First-principles data

Within HSE06, MnBiAgTeO6 (space group No. 4) is found to have a maximum local magnetic moment of 4.17 μB, a Js of 0.00 T and an E(lowest non-FM order) − E(FM) of -9 meV per magnetic atom.
OsZn2 (space group P63/mmc) was studied in r²SCAN, where its maximum local magnetic moment equals 0.68 μB, its Js equals 0.21 T, its absolute spin polarisation at the Fermi level equals 5 % and its E(lowest non-FM order) − E(FM) equals 4 meV per magnetic atom.
Within r²SCAN+rVV10, the sodium gadolinium gold selenide NaGdAu14Se16 (space group No. 12) (remark: the magnetic order is undecided) is found to have a maximum local magnetic moment of 6.96 μB, a Js of 0.11 T and an E(lowest non-FM order) − E(FM) of -2 meV per magnetic atom.
the iron manganese germanide Fe2MnGe (space group No. 63) was studied in r²SCAN, where its maximum local magnetic moment equals 3.24 μB, its Js equals 1.91 T, its absolute spin polarisation at the Fermi level equals 34 % and its E(lowest non-FM order) − E(FM) equals 30 meV per magnetic atom. Experimentally, Fe2MnGe (alloy, P63/mmc) has a saturation moment per atom of 1.275 μB (10 K, SQUID magnetometry up to 5 T).
Within r²SCAN, Sr2Ce2O5 (space group Cmcm) (remark: the magnetic order is undecided) is found to have a maximum local magnetic moment of 0.91 μB, a Js of 0.15 T and an E(lowest non-FM order) − E(FM) of 0.0 meV per magnetic atom.
Ni9SiTe2 (space group No. 99) was studied in r²SCAN (remark: the magnetic order is undecided), where its maximum local magnetic moment equals 0.85 μB, its Js equals 0.15 T, its absolute spin polarisation at the Fermi level equals 28 % and its E(lowest non-FM order) − E(FM) equals 2 meV per magnetic atom.
the niobium germanide Nb5Ge3 (space group No. 99) was studied in r²SCAN (remark: the magnetic order is undecided), where its maximum local magnetic moment equals 0.09 μB, its Js equals 0.02 T, its absolute spin polarisation at the Fermi level equals 27 % and its E(lowest non-FM order) − E(FM) equals 2 meV per magnetic atom.
Nb4KSi8N16 (space group No. 187) was studied in r²SCAN, where its maximum local magnetic moment equals 0.25 μB and its Js equals 0.00 T.